Computed values

Task: estimate the PBEsol result for ordered Ta0.5Nb0.5Ru3 (P4/mmm) (+0.75% (100) biaxial strain).
Answer: density of states within about 0.2 eV of the Fermi energy 1.150 states/eV per atom, E_strained − E_unstrained 1.775 meV atom⁻¹ and average in-plane stress (tensile positive) 2.618 GPa

When WO2 (P21/c) is measured, the volume is 11.09 Å³/atom (diffraction).
Q: What does LDA give for rutile tungsten dioxide (P42/mnm)?
A: The cell volume per atom is 10.8 A^3/atom.

Task: estimate the r2SCAN result for W2PtSe2Te4 (P3m1) (remark: doubtful: it includes the strain energy of another functional's geometry).
Answer: ΔE_f -0.08 eV/atom

Q: What does PET-OMAD-S (machine-learned potential) give for SnHgSTe (Pmm2)?
A: The cell volume per atom is 27.1 A^3/atom.

As measured, InGaP2 (phase not stated) has a band gap of 1.8 eV.
Q: What does HSE06@PBE give for InGaP2 (P3m1) (P3m1 order with 50% unlike pairs)?
A: The theoretical E_g is 1.56 eV.

Q: What does PET-OMat-S (machine-learned potential) give for InGa5NSb5 (Pmm2)?
A: The softest optical mode frequency at q = 0 (negative if unstable) is -127.6 cm⁻¹.

Task: estimate the WC result for Cu2Cd3P10 (R3m) (-1% uniaxial strain along [1-100]).
Answer: hole conductivity effective mass (directional harmonic mean) 0.303 m0

Q: What does rVV10 give for GaInNAs (R3m) (at a pressure of 3 GPa)?
A: The a is 3.129 Å, the c-axis length is 25.91 Å, the crystallographic density D_x is 6.202 g/cm³, the average nearest-neighbor distance is 2.165 Å, the min. Ga–1NN distance is 1.929 Å and the maximum distance from Ga to its first-shell neighbors is 1.929 Å.

Experimentally, unstrained SiO2 (quartz, P3121) has a = 4.91, c = 5.394 Å. Experimentally, unstrained SiO2 (β-quartz (low-temperature, trigonal), P3121) has a density of 2.65 g/cm³ (298 K).
Q: What does PBEsol give for quartz (silicon dioxide) (P3121) (-1% (0001) biaxial strain)?
A: The a is 4.898 Å, the c-axis length is 5.452 Å, the crystallographic density D_x is 2.642 g/cm³, the average nearest-neighbor distance is 1.620 Å, the min. O–1NN distance is 1.620 Å and the maximum distance from O to its first-shell neighbors is 1.624 Å.

Q: What does CHGNet 0.3.0+D3(BJ) (machine-learned potential) give for HfTi3O8 (C2/m)?
A: The cell volume per atom is 11.0 A^3/atom.

Q: What does PBEsol give for HfTa2NbN4 (P3m1) (P3m1 site ordering, fraction of unlike pairs = 10%)?
A: The crystallographic density D_x is 13.44 g/cm³, the average nearest-neighbor distance is 2.195 Å, the a is 2.985 Å and the c-axis length is 22.08 Å.

Measurements on unstrained YN (Fm-3m) find a volume of 14.50 Å³/atom (diffraction).
Task: estimate the SCAN result for rock-salt yttrium mononitride (Fm-3m) (-1.6% (001) biaxial strain).
Answer: cell volume per atom 14.3 A^3/atom

Q: What does RPBE give for Cd3HgSTe3 (Pm) (ε_biax = +1% in the (100) plane, all other strains zero) (remark: doubtful: the gap is so narrow that the bands may be crossed or inverted)?
A: The theoretical E_g is 0.11 eV.

Task: estimate the PBE result for γ-TiCu (P4/nmm) (at 6 GPa) (remark: without LO-TO splitting).
Answer: ω_max(Γ) 317 cm⁻¹

Task: estimate the PBE result for Ba2SrTi3O9 (Cm) (-1% (001) biaxial strain) (remark: doubtful).
Answer: hole conductivity effective mass (directional harmonic mean) 1.445 m0

Task: estimate the PET-OMat-S+D3(BJ) (machine-learned potential) result for In5GaP6 (Pm).
Answer: softest optical mode frequency at q = 0 (negative if unstable) 44.82 cm⁻¹

Task: estimate the PBE result for ordered Sn0.25Si0.75O2 (Fmm2) (at a pressure of 3 GPa).
Answer: maximum distance from O to its first-shell neighbors 1.635 Å and (V − V_0)/V_0 -3.174 %

Task: estimate the PBE result for In5GaN6 (P3m1) (+1% uniaxial strain along [0001]).
Answer: theoretical E_g 0.00 eV

Q: What does PBEsol give for MgZnGeO4 (Imma) (under uniaxial strain of +1% in the [100] direction)?
A: The a is 5.933 Å, the b-axis length is 5.897 Å, the c-axis length is 8.510 Å, the crystallographic density D_x is 5.049 g/cm³, the average nearest-neighbor distance is 1.940 Å and the min. O–1NN distance is 1.868 Å.

Task: estimate the PBE+U result for CuInMn2O6 (C2/c).
Answer: maximum local spin moment 3.820 Bohr magnetons

Task: estimate the PBE result for Rb2NaYF6 (Fm-3m) (constrained to the Cs2NaYF6 lattice) (remark: doubtful).
Answer: hole conductivity effective mass (directional harmonic mean) 5.027 m0

Q: What does PBE+U give for Cs4CrSbO5 (Cm)?
A: The maximum local spin moment is 2.880 Bohr magnetons.

Q: What does PET-OMAD-S (machine-learned potential) give for Ge15Si (P3m1)?
A: The cell volume per atom is 22.6 A^3/atom.

Task: estimate the PBEsol result for KZnLuH6 (P3m1).
Answer: ΔE_f -0.17 eV/atom

Task: estimate the MACE-MPA-0 (machine-learned potential) result for Sc2GaAlO6 (P-6m2) (+1.5% (10-10) biaxial strain).
Answer: cell volume per atom 11.2 A^3/atom

Measurements on unstrained Al2S3 (α, P61) find a band gap of 4.1 eV (300 K).
Task: estimate the PBEsol+D3(BJ) result for aluminium sulfide (Al2S3) (P-3m1) (constrained to the Al2Se3 lattice).
Answer: theoretical lowest direct bandgap 1.496 eV

Q: What does HSEsol give for CdZnSeTe (P3m1)?
A: The theoretical lowest direct bandgap is 1.383 eV.

Q: What does PBE+rVV10L give for Hf2ZrO6 (P-3m1) (at a pressure of 5 GPa)?
A: The theoretical E_g is 3.64 eV.

Task: estimate the r2SCAN result for K2TaBiO6 (Fm-3m).
Answer: softest optical mode frequency at q = 0 (negative if unstable) 95.15 cm⁻¹

Q: What does PBE+D4 give for Cd6S3Se2Te (Cm) (under uniaxial strain of -1.5% in the [001] direction)?
A: The theoretical lowest direct bandgap is 0.558 eV.

Q: What does BLYP give for NbW3Si4 (Pmm2)?
A: The density of states within about 0.2 eV of the Fermi energy is 0.419 states/eV per atom.

Q: What does PBE give for Sr2ScNbO6 (P4/mmm)?
A: The cell volume per atom is 13.6 A^3/atom.